Compound  Space group  Case  Method  Remark  Top optical phonon [cm⁻¹]  experiment
InAlPAs  R3m  +2% (0001) biaxial strain  GFN1-xTB (tight binding)  without LO-TO splitting  349  -
Bi2AlFeO6  R3  -  WC  not the ground state; without LO-TO splitting  679  -
Nb2AsP  Imm2  +2% biaxial strain in the (001) plane, other dimensions held  PBE  without LO-TO splitting  349  -
potassium hexafluorotitanate  P-3m1  applied [11-20]–[1-100] shear of +1.5%  PBEsol  without LO-TO splitting  591  unstrained K2TiF6 (trigonal, P-3m1): highest zone-centre phonon 614 cm⁻¹ (powder, Raman and INS)
MgTlH3  Pm-3m  -  PBE  without LO-TO splitting  1101  -
CdZn3S3Se  Cm  +1.6% biaxial strain in the (001) plane  r2SCAN  without LO-TO splitting  317  -
CaMg2Bi2  P-3m1  -0.5% axial strain in the [1-100] direction  PBEsol  without LO-TO splitting  234  -
HfB2  P6/mmm  on the lattice of TaB2  vdW-DF-cx  without LO-TO splitting  859  -
Ga3P2As  P3m1  -  GFN1-xTB (tight binding)  without LO-TO splitting  328  -
Na5Cl4Br  R-3m  -2.25% biaxial strain in the (0001) plane  PBEsol  without LO-TO splitting  255  -
Pt2PdNiSi4  Pm  -  MACE-MPA-0 (machine-learned potential)  without LO-TO splitting  390  -
TiAgIr2  P4/mmm  -  PET-OMat-S (machine-learned potential)  without LO-TO splitting  212  -
molybdenum ditelluride  -  two-dimensional crystal  PET-MAD-S 1.6+D3(BJ) (machine-learned potential)  without LO-TO splitting  290  -
Cs2FI  R-3m  -  PBE  without LO-TO splitting  128  -
HgZnSSe  P3m1  +1.6% (0001) biaxial strain  r2SCAN  without LO-TO splitting  308  -
SnSSe  -  two-dimensional crystal  LDA  without LO-TO splitting  331  -